When Rb2K2CdP2 (R-3m) is calculated with MACE-MPA-0 (machine-learned potential), the lowest optical phonon at the zone centre (negative if imaginary) is 37.10 cm⁻¹.

We ran r²SCAN on a neutral Si vacancy (next to 8 Mo and 2 Si) in NbVMo8Si6 (C2) (32-atom cell) and found that its mean outward shift of the defect site's first shell of neighbours is -0.027 Å and its largest shift of a host atom is 0.105 Å.

When MgCo4Ge6 (I-42m) is calculated with PBEsol, the volume is 14.4 Å³/atom.

When Mn6BSiGe (P-6) is calculated with PBEsol+DMFT, the largest lasting moment of a d shell in the paramagnet is 2.689 μB and the largest instantaneous moment of a d shell is 3.069 μB.

We ran PET-OMat-S (machine-learned potential) on Ba2MgBi2 (Ibam) and found that its formation energy is -0.79 eV/atom.

When a neutral native Ir interstitial in BaIrRhB2 (I-4m2) (25-atom cell, μi = μi(pure element)) is calculated with PET-MAD-S 1.6 (machine-learned potential), the formation energy is 0.08 eV.

We ran PBEsol on the (110) facet of HfPdCu (P4/mmm) (9.5 Å thick film) and found that its density of states within about 0.2 eV of the Fermi level is 0.536 states/eV per atom.

We ran HSE06 on LaSeO3F (P-1) and found that its calculated band gap is 5.85 eV.

We ran PBEsol on Tl2Se5 (C2/m) and found that its bulk modulus is 30 GPa.

When Hf2V3Co (R-3m) is calculated with r2SCAN+rVV10+SOC, the density of states within about 0.4 eV of the Fermi level is 0.890 states/eV per atom.

We ran r2SCAN+rVV10+SOC on Zn substituting for Al (next to 6 Al and 8 Ru) in Ru3CuAl4 (Pmmm) (1 in 16) and found that its density of states within about 0.4 eV of the Fermi level is 0.328 states/eV per atom.

When the (010) facet of Ag2Al (Cm) (7.3 Å thick film) is calculated with LDA (remark: doubtful: it includes the strain energy of another functional's geometry), the surface energy is 1.45 J/m2.

When the (001) facet of CdAs2 (P41212) (15.4 Å thick film) is calculated with TASK, the electron affinity is 2.74 eV.

When an isolated sheet of WSSe (Pm) (1-layer-thick film) is calculated with GLLB-SC, the hole mass (harmonic mean over directions) is 0.412 m_e.

We ran HISS on Sc on the La site in LaVO4 (P21/c) (1-in-4 replacement) and found that its calculated widest gap near the Fermi level is 5.463 eV and its calculated gap between filled and empty levels is 5.463 eV. In the lab, undoped LaVO4 (monoclinic monazite, P21/c) shows a band gap of 3.5 eV (powder).

When a neutral Si monovacancy in Cu2PdSiTe4 (I-42m) (32-atom cell, μi = μi(pure element)) is calculated with r²SCAN, the formation energy is 1.34 eV.

We ran PBEsol on Hf2IrSi2 (Immm) and found that its formation energy is -0.99 eV/atom.

We ran r²SCAN on Ga on the Cu site in FePt6Cu (P4/mmm) (1-in-4 replacement) (remark: doubtful: it includes the strain energy of another functional's geometry) and found that its substitution energy is -1.18 eV.

When Rb2VF2Cl4 (C2/m) is calculated with HSE06, the calculated widest gap near the Fermi level is 3.133 eV, the calculated gap between filled and empty levels is 3.133 eV and the largest spin moment on one atom is 0.810 μB.

When the (11-20) surface of Ru2Ni3Cu2 (R3m) (3.9 Å film) is calculated with r²SCAN (remark: doubtful), the work function is 4.31 eV.

We ran r²SCAN on Al on the Hg site (next to 1 Cl and 1 P) in Hg2PCl2 (C2/m) (1-in-12 replacement) and found that its lattice constant a is 8.817 Å, its lattice constant b is 8.248 Å, its lattice constant c is 7.584 Å, its mean distance from the doped site to its 2 nearest neighbours is 2.150 Å and its change in volume per atom is 2.259 %.

When neutral O in an interstitial position in HfPtCuIn (F-43m) (32-atom cell, μi = μi(pure element)) is calculated with r²SCAN, the formation energy is -1.57 eV.

When a neutral F monovacancy in alpha-PbO2-type MnF2 (24-atom simulation cell) is calculated with DSH, the calculated widest gap near the Fermi level is 4.003 eV, the calculated gap between filled and empty levels is 2.691 eV, the net spin moment of the cell is 1 μB and the largest spin moment on one atom is 4.817 μB. In the lab, undoped MnF2 (rutile, P42/mnm) shows a band gap of 9.0 eV.

We ran LDA on a slab cut parallel to the (10-10) plane of Ni2InGa2 (approximately 11 Å thick, indexed in the ordered unit cell, with Pb on the outermost Ga sites) and found that its work function is 4.36 eV.

When Ru on the Fe site (site 1 of 2) in FeSi2 (Cmce) (1-in-8 replacement) is calculated with optPBE-vdW (remark: doubtful: it includes the strain energy of another functional's geometry), the substitution energy is 0.01 eV.

We ran r²SCAN on V6AlFeN2 (Amm2) and found that its formation energy is -0.63 eV/atom.

We ran r2SCAN+rVV10 on a neutral N monovacancy (next to 2 Al, 1 In and 3 Sc) in Sc4InAlN6 (Pm) (24-atom cell, μi = μi(pure element)) (remark: doubtful: it includes the strain energy of another functional's geometry) and found that its formation energy is 3.58 eV.

When the (100) surface of Sc2Ru3Al (Cmmm) (8.7 Å film) is calculated with r²SCAN, the mean distance to the nearest neighbour is 2.645 Å, the distance between the film's outermost nuclei is 6.601 Å and the shortest distance between two atoms is 2.606 Å.

We ran N12 on B substituting for Si (site 2 of 3) in Hf2WSi3C6 (P3m1) (1 in 9) and found that its density of states within about 0.4 eV of the Fermi level is 0.231 states/eV per atom.

We ran PBEsol on a neutral Yb vacancy in YbNi2 (Fd-3m) (24-atom cell) (remark: doubtful: the average over energy may be far from the value at the Fermi level itself, and can even change the other way) and found that its density of states within about 0.4 eV of the Fermi level is 4.704 states/eV per atom and its spin polarisation near the Fermi level is -15.26 %.

We ran HSEsol on the (010) facet of Rb2ZrCl4Br2 (C2/m) (14.5 Å thick film) and found that its calculated smallest direct gap is 4.473 eV. Experimentally, bulk Rb2ZrCl4Br2 (alloy, Fm-3m) has an optical gap of 3.78 eV (optical band gap).

We ran PBEsol on RbAgGaF6 (C2) and found that its shortest distance between two atoms is 1.849 Å.